2H-SiC (space group P6₃mc), uniaxial strain ∥ [11̄00]: -1.2% / GLLB-SC / theoretical bandgap 3.66 eV; vs measured: unstrained SiC (2H, P63mc): band gap 3.2 eV
V₂Mo₂S₇Te (space group P3m1), biaxially strained by +1% in the (0001) plane / PBE+D3(BJ) / theoretical bandgap 0.00 eV
Ti₂PbBaO₆ (space group P4/mmm), biaxially strained by -0.75% in the (001) plane / PBEsol / theoretical bandgap 1.85 eV
Al₃In₂P₄As (space group R3m) / r²SCAN / theoretical bandgap 1.70 eV
CdSnO₂ (space group P4/nmm) / SCAN (remark: doubtful: the gap is so narrow that the bands may be crossed or inverted) / theoretical bandgap 0.13 eV
HgNa₂GeO₄ (space group Pmm2), under an applied pressure of 1.5 GPa / PBEsol / theoretical bandgap 0.00 eV
LiAg2Sn (space group Fm-3m), on the lattice of LiPd2Sn / LDA / theoretical bandgap 0.00 eV
ordered GeS₀.₅Se₀.₅ (space group Pmn2₁), biaxially strained by -1.5% in the (010) plane / rev-vdW-DF2 / theoretical bandgap 0.49 eV; vs measured: unstrained GeS0.5Se0.5 (alloy, Pnma): band gap 1.28 eV (optical absorption)
AlGaBN₃ (space group P3m1) / PBE / theoretical bandgap 2.90 eV
CdCuAl4O8 (space group F-43m), +2% biaxial strain in the (001) plane / vdW-DF / theoretical bandgap 0.00 eV
Ca₂SbCl (space group P3m1) / HSE06@PBE / theoretical bandgap 1.89 eV
LiFeHf2O6 (space group Pmm2), at 8 GPa / HSE06 / theoretical bandgap 1.58 eV
Co₂IrTi (space group P4/mmm), biaxially strained by +1% in the (110) plane / r²SCAN / theoretical bandgap 0.00 eV
GeSiC2 (space group P-4m2), -2.25% biaxial strain in the (001) plane / GW (G₀W₀@LDA) / theoretical bandgap 2.17 eV
InTe (space group C2/m) / PBE+D3(BJ) (remark: doubtful: the gap is so narrow that the bands may be crossed or inverted) / theoretical bandgap 0.09 eV; vs measured: InTe (I4/mcm): band gap 0.22 eV (polycrystal, optical absorption)
SnZrHfSiO₈ (space group Pmmm), [010], [100] shear strain component = +2.25% / HSE06@PBE / theoretical bandgap 3.65 eV